DFT results

CrF2 in P21/c
functional: GGA-PBEsol
volume: 13 A^3/atom
measured: volume = 12.96 Å³/atom (diffraction)

WTe2 in Pmn21, Cl substituting for Te (site 3 of 4), 1 in 16
functional: r2SCAN+rVV10
average DOS within approximately ±0.4 eV of the Fermi level: 0.257 states/eV per atom

PbCdSeTe in R3m, (11-20) surface, 6.5 Å film
functional: GGA-PBE
surface energy per unit area: 0.2 J/m^2

AuAl in P2$_{1}$/m, no. 11
functional: PBE+D3(BJ)
average DOS within approximately ±0.2 eV of the Fermi level: 0.234 states/eV per atom

zinc-blende aluminum antimonide
functional: LDA
bulk modulus B: 56 GPa
measured: bulk modulus = 59.3 GPa (sphalerite, 300 K, from elastic constants, ultrasonic wave propagation)

InGaSeTe in R3m, sheet, 1 layer
functional: r²SCAN
remark: doubtful
CBM depth below vacuum: 4.0 eV

merenskyite (palladium ditelluride), Br dopant on a Te site, under +0.8% of biaxial strain in the (0001) plane, 1 in 18
functional: GGA-PBE
average DOS within approximately ±0.4 eV of the Fermi level: 0.454 states/eV per atom

ScAlN$_{2}$(110) surface in P4/mmm, no. 123, 4.3 Å film
functional: SCAN
IP: 3.7 eV